Calculated properties

According to mBEEF, AgCuGa₂O₄ [No. 187] has an atomic volume of 11.6 Å³ per atom. According to rigid-ion Morse (force field), GeSi₃O₈ [No. 81] (remark: doubtful) has an atomic volume of 17.9 Å³ per atom. At the DFT-PBEsol level, Ba2Ag2SeTeH2 [P4mm] shows an atomic volume of 22.1 Å³ per atom. At the DFT-r2SCAN level, ZnGePAs [No. 160] shows an atomic volume of 21.4 Å³ per atom. According to MS-PBEl, Cs₃RbAu₂P₂ [No. 6] has an atomic volume of 36.5 Å³ per atom. According to DFT (LDA), V₂MoP₃ [No. 155] has an atomic volume of 13.1 Å³ per atom. According to DFT-PBEsol, Al₂InGaN₄ [No. 38] has an atomic volume of 11.9 Å³ per atom. According to PET-OMAD-S (machine-learned potential), AgRhS2 [P-3m1] has an atomic volume of 16.5 Å³ per atom. At the DFT-r2SCAN level, MgZnHg₂O₄ [No. 2] shows an atomic volume of 13.1 Å³ per atom. According to r2SCAN+rVV10, Ti₆Fe₄ZnIn [No. 139] has an atomic volume of 14.0 Å³ per atom. At the DFT (LDA) level, TaZrCN [No. 186] shows an atomic volume of 11.5 Å³ per atom. At the HISS level, Nb₃In [No. 223] (at p = 6 GPa) shows an atomic volume of 17.8 Å³ per atom. When Nb3In (Pm-3n) at ambient pressure is measured, the volume is 18.64 Å³/atom (diffraction). At the PET-OMat-S (machine-learned potential) level, RuWCN [No. 109] shows an atomic volume of 10.8 Å³ per atom. According to DFT-r2SCAN, AgIn₅S₄Se₄ [No. 111] has an atomic volume of 27.6 Å³ per atom. At the Tersoff (force field) level, Ge₃Si₁₁ [No. 160] shows an atomic volume of 20.6 Å³ per atom. At the PET-OMat-S (machine-learned potential) level, Sn₅S₂Se₃ [No. 71] shows an atomic volume of 26.7 Å³ per atom. At the GFN1-xTB (tight binding) level, rock-salt indium arsenide [No. 225] (ε_[110] = -1.5%, uniaxial) shows an atomic volume of 19.5 Å³ per atom. As measured, unstrained InAs (F-43m) has a volume of 27.79 Å³/atom (diffraction). According to HSE06+D3(BJ), SbAs3S2Se4 [Cm] has an atomic volume of 22.4 Å³ per atom. At the r2SCAN+rVV10 level, Y2In2AlN5 [R-3m] shows an atomic volume of 12.5 Å³ per atom. According to vdW-DF2, WPt₅ [No. 10] has an atomic volume of 17.2 Å³ per atom. According to DFT-r2SCAN, HfWSi [No. 69] has an atomic volume of 16.0 Å³ per atom. According to DFT-r2SCAN, PbHfO₃ (lead hafnate) [No. 160] has an atomic volume of 14.2 Å³ per atom. Experimentally, PbHfO3 (Pbam) has a volume of 14.12 Å³/atom (diffraction). At the DFT-HSE06 level, MgZn₃STe₃ [No. 6] shows an atomic volume of 27.6 Å³ per atom. According to DFT (LDA), Ga₃AlBP₅ [No. 44] has an atomic volume of 17.9 Å³ per atom.